Calculated properties

YMn2Si (R3m); MACE-MPA-0 (machine-learned potential); cell volume per atom: 17 Å^3/atom
Hf2TiMo9 intermetallic (Immm, #71); r2SCAN; cell volume per atom: 16 Å^3/atom
VFe2PdPt5 (Fmm2); r2SCAN (remark: doubtful); cell volume per atom: 14 Å^3/atom
Pt2GeBi (Pbcm); PET-MAD-S 1.6 (machine-learned potential); cell volume per atom: 20 Å^3/atom
Ti2FeRuAl4 intermetallic (P-4m2, #115); vdW-DF2; cell volume per atom: 15 Å^3/atom
yttrium zinc germanide YZn2Ge2 (Cmcm, #63); PET-OMat-S (machine-learned potential); cell volume per atom: 19 Å^3/atom
CeCuOTe (P4/nmm, #129); r2SCAN; cell volume per atom: 20 Å^3/atom
Sc4CdAg (Cmmm); PBEsol; cell volume per atom: 22 Å^3/atom
CaLa4Y intermetallic (P4/mmm, #123); r2SCAN; cell volume per atom: 38 Å^3/atom
rubidium sodium selenide RbNaSe (P4/nmm, #129); HSE06; cell volume per atom: 31 Å^3/atom
MnSnNi6 intermetallic (Fm-3m, #225); OFR2; cell volume per atom: 12 Å^3/atom
SrSn2Te3 (Pmc21); PBEsol; cell volume per atom: 32 Å^3/atom
MnFe3Co2 intermetallic (Cmmm, #65); r2SCAN; cell volume per atom: 12 Å^3/atom
Fe4Pt3CuNi (Cm); PET-OMat-S (machine-learned potential); cell volume per atom: 13 Å^3/atom
Lu5Ir2 intermetallic (C2/c, #15); PBEsol; cell volume per atom: 23 Å^3/atom; vs observed: volume = 23.72 Å³/atom (diffraction)
cobalt copper selenide Co4CuSe8 (F-43m, #216); r2SCAN; cell volume per atom: 19 Å^3/atom